DFT results

Calculations on a (10-10) film of PdTe2 (about 10 Å thick, with Se for the outermost Te) with vdW-DF-cx yield a workfunction of 5.37 eV.
Calculations on a 2D sheet of α-germanium monosulfide (2-layer) with LDA+SOC yield a valence band maximum below the vacuum level of 5.11 eV. As measured, GeS (orthorhombic (GeS-type, Pnma)) has an ionisation energy of 5.7 eV (photoemission).
With vdW-DF-C09, we obtain for the neutral Ti<sub>Si</sub> defect (next to 4 Si, 2 Ti and 2 Zr) in ordered Zr<sub>0.25</sub>Ti<sub>0.75</sub>Si<sub>2</sub> in Amm2, #38 (cell size N<sub>atoms</sub> = 36) a density of electronic states g(E) within roughly 0.4 eV on either side of the Fermi level of 0.386 states/eV per atom.
With r²SCAN, we obtain for the (11-20) surface of AlInN2 in R-3m (9.2 Å film) (remark: doubtful: the gap is so narrow that the bands may be crossed or inverted) a calculated min. direct gap of 0.084 eV. Experiment gives Al0.5In0.5N (alloy, wurtzite, P63mc) an optical gap of 2.56 eV (film, sputtered on sapphire, degenerate n-type 10^20-10^21 cm-3, Burstein-Moss shifted).
With DFT-LDA, we obtain for a 2D sheet of Bi<sub>3</sub>SbTe<sub>6</sub> in Cm, #8 (1 ML) an electron affinity χ of 4.61 eV.
Calculations on the neutral Ga<sub>Pt</sub> defect in BaPtZnGa in R3m, #160 (cell size N<sub>atoms</sub> = 32) with GGA-PBE (remark: doubtful) yield a density of electronic states g(E) within roughly 0.4 eV on either side of the Fermi level of 0.541 states/eV per atom.
Calculations on a (001)-oriented bct indium surface (6.8 Å slab) with r²SCAN yield a mean nearest-neighbor separation of 3.289 Å and a geometric slab thickness excluding atomic radii of 4.472 Å.
Calculations on the neutral N<sub>B</sub> defect in a sheet of boron nitride (cell size N<sub>atoms</sub> = 32) with SCAN yield a valence band maximum below the vacuum level of 4.70 eV.
Calculations on the (11-20) surface of InGaSb2 in P3m1 (4.4 Å film) with GGA-PBEsol yield a surface energy σ of 0.38 J/m².
Calculations on the (010) surface of monoclinic Ga2S3 in Cc (9.8 Å film) with HSE06@PBE yield a calculated bandgap energy of 2.81 eV. Measurements on bulk Ga2S3 (Cc) find a band gap of 3.4 eV.
Calculations on a (001)-oriented α-aluminum surface (12.1 Å slab) with SevenNet-0 (machine-learned potential) yield a surface energy σ of 0.72 J/m². In experiments on Al (Fm-3m), the mean surface energy is 1.08 J/m² (polycrystal).
Calculations on InAlO<sub>3</sub> in R3c, #161 with PBE+D3 (remark: doubtful) yield a directionally averaged hole effective mass (harmonic mean) of 2.752 m_0.
With DFT-LDA, we obtain for the neutral Vac<sub>Li</sub> defect (site 1 of 3) in layered Li<sub>2</sub>MnO<sub>3</sub> (vs. pure elements, 36 atoms/cell) a formation energy E<sub>f</sub> of 4.27 eV.
Calculations on a 2D sheet of molybdenum diselenide in P2<sub>1</sub>/m, #11 (3-layer) with DFT-LDA yield a workfunction of 5.39 eV. In experiments on MoSe2 (hexagonal monolayer, P63/mmc), the work function is 4.35 eV (monolayer, film, 300 K, UPS).
With GGA-PBE, we obtain for TiVSi<sub>4</sub> in P2<sub>1</sub>/m, #11 an atomic volume of 13.8 Å3/atom.
With MACE-MPA-0 (machine-learned potential), we obtain for the neutral Vac<sub>As</sub> defect in Al<sub>3</sub>PAs<sub>2</sub> in Imm2, #44 (vs. pure elements, 30 atoms/cell) a formation energy E<sub>f</sub> of 3.44 eV.